HSEsol run on hafnium titanate (100) (Pmn2_1, orthorhombic), slab thickness = 3.9 Å finished: theoretical minimum direct energy gap = 5.896 eV
SCAN run on Pt3PdGe2Si2 (Pm, monoclinic) finished: electronic DOS in a window of about ±0.4 eV centered on the Fermi energy = 0.259 states/eV per atom
MACE-MPA-0 (machine-learned potential) run on GaAl2N3 (Cmc2_1, orthorhombic) finished: cell volume per atom = 11 Å³ per atom
DFT (PBE) run on B27-titanium monoboride (001), slab thickness = 6.9 Å finished: electronic DOS in a window of about ±0.2 eV centered on the Fermi energy = 0.819 states/eV per atom
MACE-MPA-0+D3(BJ) (machine-learned potential) run on InGaO3 (R3, rhombohedral) finished: cell volume per atom = 12 Å³ per atom [observed: InGaO3 (P63/mmc): volume = 11.42 Å³/atom (diffraction)]
DFT (PBEsol) run on CoMn (10-10) (R-3m, rhombohedral), slab thickness = 4.2 Å (remark: doubtful) finished: WF = 5.0 eV
LAK run on aluminum arsenide (110), slab thickness = 16.2 Å finished: theoretical minimum direct energy gap = 2.181 eV [observed: bulk AlAs (zincblende, F-43m): smallest direct gap = 3.03 eV (300 K, excitonic gap, photoluminescence)]
BLYP run on C49 titanium disilicide (001), slab thickness = 7.2 Å finished: WF = 3.9 eV [observed: TiSi2 (Fddd): work function = 3.95 eV]
DFT (PBE) run on B20 PtAl finished: cell volume per atom = 15 Å³ per atom
DFT (PBEsol) run on Ti4CN3 (P-3m1, trigonal), neutral carbon vacancy defect, periodic cell with 32 atoms finished: electronic DOS in a window of about ±0.4 eV centered on the Fermi energy = 0.344 states/eV per atom
LDA (VWN) run on Sc7InN8 (C2/m, monoclinic) finished: theoretical largest energy gap near the Fermi level = 0.372 eV, theoretical HOMO-LUMO gap = 0.372 eV
DFT (PBEsol) run on Cd2AsBr (P3m1, trigonal) finished: electronic DOS in a window of about ±0.2 eV centered on the Fermi energy = 0.152 states/eV per atom, mean Fermi velocity ⟨v_F⟩ = 4.275 10⁵ m/s
DFT (PBE) run on Cu2GeSe4 (I-42m), (101) surface, 14.3 Å film finished: electronic DOS in a window of about ±0.2 eV centered on the Fermi energy = 0.660 states/eV per atom
r2SCAN meta-GGA run on Cd2Zn3S3Te2 (R3m, rhombohedral), antimony at the tellurium position (site 2 of 2), substituted fraction x = 1/8 finished: lattice constant a = 4.141 angstrom, unit cell dimension c = 51.17 angstrom, average distance from the dopant site to its 4 nearest neighbors = 2.627 angstrom, relative change in volume per atom = -0.248 %
SevenNet-l3i5 (machine-learned potential) run on InGa3P2As2 (Cm, monoclinic) finished: formation energy from the elements = -0.3 eV/atom
DFT (PBEsol) run on ZrWSi (010) (Ima2, orthorhombic), slab thickness = 12.5 Å finished: WF = 3.5 eV
DFT (PBEsol) run on CsMnI3 (P63/mmc), neutral I vacancy, 30-atom cell, from the pure elements (remark: doubtful: it includes the strain energy of another functional's geometry) finished: energy of formation = 3.0 eV
DFT (PBEsol) run on GaAlN2 (11-20) (R3m, rhombohedral), slab thickness = 4.7 Å finished: valence band maximum below the vacuum level = 5.4 eV
DFT (PBEsol) run on HfZrO4 (P-4m2), N substituting for O (next to 2 Hf), under -1% of biaxial strain in the (001) plane, 6.25% N finished: total magnetic moment per cell = 1 μ_B, largest local magnetic moment (spin contribution) = 0.484 μ_B
DFT (PBEsol) run on GST124 (R-3m, rhombohedral), arsenic at the tellurium position (next to 3 Sb and 3 Te), substituted fraction x = 1/16 finished: lattice constant a = 4.200 angstrom, unit cell dimension c = 39.14 angstrom, average distance from the dopant site to its 6 nearest neighbors = 2.955 angstrom, relative change in volume per atom = -1.327 %
DFT (PBE) run on Y2Sc3N5 (Immm), (010) surface, 7.0 Å film (remark: doubtful: it includes the strain energy of another functional's geometry) finished: surface energy σ = 1.0 J/m2
optB88-vdW run on HfZrMoN3 (P3m1, trigonal) finished: electronic DOS in a window of about ±0.4 eV centered on the Fermi energy = 0.415 states/eV per atom
DFT-LDA run on copper iodide (P3m1, trigonal), isolated sheet, thickness of 2 layers finished: valence band maximum below the vacuum level = 4.8 eV [observed: CuI (F-43m): ionisation energy = 6 eV (photoemission threshold)]
HSE06@PBE run on GeSiO4 (001) (P2_1, monoclinic), slab thickness = 7.1 Å finished: CBM depth below vacuum = 4.9 eV